1. Be3Si2B2O10 (Pbcn, orthorhombic): DFT (r2SCAN) calculated band gap 6.94 eV
2. C3SeCl (P2/c, monoclinic): hybrid DFT (HSE06) calculated band gap 2.09 eV
3. RbAs (P212121): hybrid DFT (HSE06) calculated band gap 1.25 eV
4. Cd4BeS5 (I-4, tetragonal): hybrid DFT (HSE06) calculated band gap 2.59 eV
5. AuSe6Br2 (P-1, triclinic): rev-vdW-DF2 calculated band gap 0.00 eV
6. K2CdSiTe4 (C2, monoclinic): hybrid DFT (HSE06) calculated band gap 2.35 eV
7. Sr3PbS4 (Pmmm, orthorhombic): hybrid DFT (HSE06) calculated band gap 2.82 eV
8. K2PbP4O12 (I-4, tetragonal): DFT (r2SCAN) calculated band gap 5.82 eV
9. UO2Br2 (Cmmm): r²SCAN+D4 calculated band gap 1.73 eV
10. Bi2MgO3(TeO3) (R3, rhombohedral): hybrid DFT (HSE06) calculated band gap 3.54 eV
11. BaLaCuS3 (Cmcm): DFT (r2SCAN) calculated band gap 1.59 eV
12. Na2Nb4O11 (Cm, monoclinic): GW (G0W0 from r²SCAN) calculated band gap 3.59 eV; vs experiment: Na2Nb4O11 (C2/c): band gap = 3.6 eV (powder)
13. BaHfCl6 (R-3): hybrid DFT (HSE06) calculated band gap 5.50 eV
14. defect chalcopyrite CdGa2Se4 (I-4, tetragonal): DD-RSH-CAM with spin-orbit coupling calculated band gap 2.75 eV; vs experiment: band gap = 2.43 eV
15. SrBiO2I (Cmcm, orthorhombic): G0W0 with spin-orbit coupling calculated band gap 4.40 eV
16. Cs2TlSbBr6 (Fm-3m, cubic): hybrid DFT (HSE06) calculated band gap 1.74 eV
17. LuBi2O4Cl (P4/mmm): hybrid DFT (HSE06) calculated band gap 2.47 eV
18. ThRuSb (P-62m, hexagonal): DFT (r2SCAN) calculated band gap 0.00 eV
19. LaGeSbO6 (P312, trigonal): hybrid DFT (HSE06) calculated band gap 5.52 eV
20. Sn2TaS2 (R3m, rhombohedral): DFT (PBE) calculated band gap 0.00 eV
21. KMn2AuP2 (I4mm): hybrid DFT (HSE06) calculated band gap 1.24 eV
22. CsAuS (Cmcm, orthorhombic): G0W0 with spin-orbit coupling calculated band gap 3.26 eV
23. BaCu4S3 (Cmcm, orthorhombic): hybrid DFT (HSE06) calculated band gap 0.88 eV
24. Ag2SrSiSe4 (I222, orthorhombic): hybrid DFT (HSE06) calculated band gap 0.97 eV